{"compound": "Ge3S2Te", "space_group": "P-3m1", "method": "DFT-LDA", "lowest optical phonon at the zone centre (negative if imaginary) [cm⁻¹]": -123.4}
{"compound": "In6Se5S", "system": "2D slab, +1% equibiaxial in-plane strain", "method": "MS2", "ionization energy [eV]": 6.10}
{"compound": "InGaO3", "space_group": "P6_3/mmc, #194", "method": "PET-OMat-S (machine-learned potential)", "bulk modulus [GPa]": 166}
{"compound": "Zr3Si3N8", "space_group": "R-3m, #166", "method": "PET-OMat-S (machine-learned potential)", "bulk modulus [GPa]": 210}
{"compound": "In2CS", "space_group": "R3m", "method": "DFT-LDA", "volume [Å³/atom]": 20.1}
{"compound": "InGa2Bi3", "space_group": "P3m1, #156", "method": "SevenNet-l3i5 (machine-learned potential)", "volume [Å³/atom]": 35.6}
{"compound": "Sr3Hf2TaO9", "space_group": "P4/mmm, #123", "method": "MACE-MPA-0 (machine-learned potential)", "formation energy [eV/atom]": -3.36}
{"compound": "C15 LaNi2", "space_group": "Fd-3m", "system": "+1.5% biaxial strain in the (111) plane", "method": "DFT-LDA", "calculated band gap [eV]": 0.00, "measured": "unstrained LaNi2 (phase not stated): band gap 0 eV (a metal, no gap)"}
{"compound": "CaCl2", "space_group": "Fm-3m, #225", "method": "DFT (PBE)", "bulk modulus [GPa]": 39}
{"compound": "BaSr2Hf3O9", "space_group": "P4/mmm, #123", "method": "r2SCAN+rVV10", "remark": "doubtful", "hole mass (harmonic mean over directions) [m_e]": 1.280}
{"compound": "Ge4SSe3", "space_group": "Pmc21", "system": "-3% uniaxial strain along [100]", "method": "rev-vdW-DF2", "mean electron effective mass [m_e]": 0.25}
{"compound": "wurtzite AlSb", "space_group": "P6_3mc, #186", "system": "under biaxial strain of -1% in the (11-20) plane", "method": "DFT (PBEsol)", "strain normal to the (11-20) plane [%]": 0.717}
{"compound": "Hg4SSeTe2", "space_group": "P3m1", "method": "Stillinger-Weber (force field)", "lowest optical phonon at the zone centre (negative if imaginary) [cm⁻¹]": 28.39}
{"compound": "Al2WMo", "space_group": "C2/m, #12", "system": "under biaxial strain of +2% in the (001) plane", "method": "DFT (PBEsol)", "volume [Å³/atom]": 15.4}
{"compound": "LaGaO3", "space_group": "Pm-3m, #221", "system": "pressurized to 6 GPa", "method": "GW (G0W0 from PBE)", "calculated band gap [eV]": 4.59, "measured": "LaGaO3 (Pnma) at ambient pressure: band gap 4.4 eV"}
{"compound": "fluorite-type CoSi2", "space_group": "Fm-3m", "system": "at 10 GPa", "method": "LDA (VWN)", "density of states within about 0.2 eV of the Fermi level [states/eV per atom]": 0.321, "mean Fermi velocity [10⁵ m/s]": 7.814}